{"compound": "BaNiTe2", "space_group": "Cmcm", "method": "r2SCAN", "E_f [eV per atom]": -0.97}
{"compound": "Ti4Fe7CuSn2Ge2", "space_group": "Cmm2", "method": "r2SCAN", "E_f [eV per atom]": -0.17}
{"compound": "BiRuO4", "space_group": "Cmcm", "method": "HSE06", "E_f [eV per atom]": -0.99}
{"compound": "K7P3", "space_group": "P2_1/m", "method": "r2SCAN+rVV10", "E_f [eV per atom]": -0.36}
{"compound": "PtSb2S4", "space_group": "P2_1/m", "method": "HSE06+D3", "E_f [eV per atom]": -0.32}
{"compound": "Cs3Au3Bi2", "space_group": "P2_1/m", "method": "r2SCAN", "E_f [eV per atom]": -0.46}
{"compound": "RaGeF6", "space_group": "F-43m", "method": "r2SCAN", "E_f [eV per atom]": -3.29}
{"compound": "HfIrSiTe6", "space_group": "Pmn2_1", "method": "r2SCAN+rVV10", "E_f [eV per atom]": -0.32}
{"compound": "CsTaS4", "space_group": "P21", "method": "HSE06", "E_f [eV per atom]": -1.06}
{"compound": "keatite (SiO2)", "space_group": "P43212", "method": "PBE0", "E_f [eV per atom]": -2.93, "lab value": "SiO2 (P3121): formation enthalpy = -910.9 kJ/mol (298 K, Kubaschewski thermochemical tables)"}
{"compound": "MgV8O20", "space_group": "Pm", "method": "r2SCAN+rVV10", "E_f [eV per atom]": -2.56}
{"compound": "InMoO3", "space_group": "R32", "method": "r2SCAN+U", "E_f [eV per atom]": -1.89}
{"compound": "Zr2TiO6", "space_group": "P2/c", "method": "r2SCAN", "E_f [eV per atom]": -3.60}
{"compound": "MnTcO4", "space_group": "Cmmm", "method": "r2SCAN", "E_f [eV per atom]": -1.82}
{"compound": "MgGa2SnO6", "space_group": "Pna2_1", "method": "r2SCAN", "E_f [eV per atom]": -2.20}
{"compound": "Tb6CrSbTe", "space_group": "P-6", "method": "r2SCAN", "E_f [eV per atom]": -0.67}
{"compound": "BaPt2Si2", "space_group": "I4/mmm", "method": "r2SCAN", "E_f [eV per atom]": -0.87}
{"compound": "YZn3GaBi4", "space_group": "P-3", "method": "r2SCAN+rVV10", "E_f [eV per atom]": -0.23}
{"compound": "CuZr2MoN4", "space_group": "Cmc2_1", "method": "r2SCAN", "E_f [eV per atom]": -1.13}
{"compound": "Ba2SnGeO6", "space_group": "R-3m", "method": "r2SCAN", "E_f [eV per atom]": -2.45}
{"compound": "NiAs-type chromium(II) selenide", "method": "r2SCAN", "E_f [eV per atom]": -0.69}
{"compound": "SrTcO3", "space_group": "Cmc2_1", "method": "r2SCAN", "E_f [eV per atom]": -2.41}
{"compound": "Ca2Ga(CN3)(CN2)", "space_group": "P1", "method": "r2SCAN", "E_f [eV per atom]": -0.69}
{"compound": "LaAuRuO4", "space_group": "Pmc2_1", "method": "r2SCAN", "E_f [eV per atom]": -1.91}